Simulation summary

Q: What does HSE06@PBE give for the (111) facet of cubic diamond (carbon) (6.2 Å film, hydrogen-capped)?
A: The computed energy band gap is 3.67 eV.
As measured, bulk C (diamond, Fd-3m) has a band gap of 5.5 eV (300 K).

Task: estimate the DFT-LDA result for a nanosheet of 2H-tungsten ditelluride (2 layers).
Answer: computed energy band gap 1.02 eV
In the lab, WTe2 (1T' monolayer, Pmn21) shows a band gap of 0.06 eV (monolayer, film, doped, ARPES).

Task: estimate the LDA (VWN) result for the (11-20) surface of Ti (P6/mmm) (11.3 Å film).
Answer: computed energy band gap 0.00 eV
When bulk Ti (P63/mmc) is measured, the band gap is 0 eV (a metal, no gap).

Task: estimate the r²SCAN result for the (010) surface of In5GaAs6 (Cm) (13.0 Å film).
Answer: computed energy band gap 0.77 eV

Q: What does GGA-PBEsol give for LuOs2 (P63/mmc)?
A: The computed energy band gap is 0.00 eV.
In experiments on it, the band gap is 0 eV (a metal, no gap).

Task: estimate the HSE06@PBE result for ordered Cd$_{0.5}$Zn$_{0.5}$Te (P3m1).
Answer: computed energy band gap 1.58 eV

Q: What does PBE0@PBE give for InGaZnO4 (Cm)?
A: The computed energy band gap is 3.97 eV.
Measurements on InGaZnO4 (R-3m) find a band gap of 3.27 eV (powder, optical gap).

Q: What does GGA-PBE give for the IrPd$_{2}$NiGe$_{2}$(001) surface (P$\bar{4}$m2) (12.7 Å film)?
A: The computed energy band gap is 0.00 eV.

Q: What does rev-vdW-DF2 give for the indium antimonide(110) surface (6.9 Å film)?
A: The computed energy band gap is 0.23 eV.
In experiments on bulk InSb (zincblende, F-43m), the band gap is 0.18 eV (298 K).

Q: What does GGA-PBEsol give for the BaNiS$_{2}$(100) surface (P4/nmm) (8.8 Å film)?
A: The computed energy band gap is 0.00 eV.

Q: What does HSE06@PBE give for the (11-20) surface of Al2O3 (R-3) (7.3 Å film)?
A: The computed energy band gap is 5.27 eV.
In the lab, bulk Al2O3 (phase not stated) shows a band gap of 9.0 eV (bulk).

Q: What does HSE06@PBE give for a nanosheet of ordered AlSe$_{0.5}$S$_{0.5}$ (R3m) (4 layers)?
A: The computed energy band gap is 2.14 eV.